{"formula": "Nb5N6", "sg": "P63/mcm", "case": "-2% biaxial strain in the (11-20) plane", "xc": "PBEsol", "volume [Å³ per atom]": 10.6, "measured": "unstrained Nb5N6 (P63/mcm): volume = 11.02 Å³/atom (diffraction)"}
{"formula": "Cs2SnI6", "sg": "Fm-3m", "xc": "LAK", "calculated band gap [eV]": 0.66}
{"formula": "trigonal PbSi3C2Ge2", "sg": "P3m1", "xc": "LDA", "formation energy [eV per atom]": 0.63}
{"formula": "rhombohedral Al3GaO6", "sg": "R3", "case": "+1.5% (11-20) biaxial strain, out-of-plane dimension fixed", "xc": "PBEsol", "remark": "doubtful", "hole mass (harmonic mean over directions) [m_e]": 1.686}
{"formula": "hexagonal SrKCO3F", "sg": "P-6m2", "case": "(0001) biaxial strain, ε = -1%", "xc": "PBE", "remark": "doubtful", "hole mass (harmonic mean over directions) [m_e]": 1.883}
{"formula": "8H-ZnS", "sg": "P6_3mc", "case": "+1.5% [0001] uniaxial strain", "xc": "PBE", "mean transverse strain [%]": -0.339}
{"formula": "Ta2O5", "sg": "Pmmn", "case": "-2.25% uniaxial strain along [010], other dimensions held", "xc": "HSE06@PBE", "calculated band gap [eV]": 4.23, "measured": "unstrained Ta2O5 (phase not stated): band gap = 4.2 eV (300 K)"}
{"formula": "tetragonal Cd4SSeTe2", "sg": "P4/mmm", "xc": "SevenNet-l3i5 (machine-learned potential)", "shear modulus (Hill average) [GPa]": 23.50, "Young's modulus (Hill average) [GPa]": 62.13, "elastic constant C11 [GPa]": 89.73, "elastic constant C12 [GPa]": 44.91, "elastic constant C13 [GPa]": 39.80, "elastic constant C33 [GPa]": 94.88}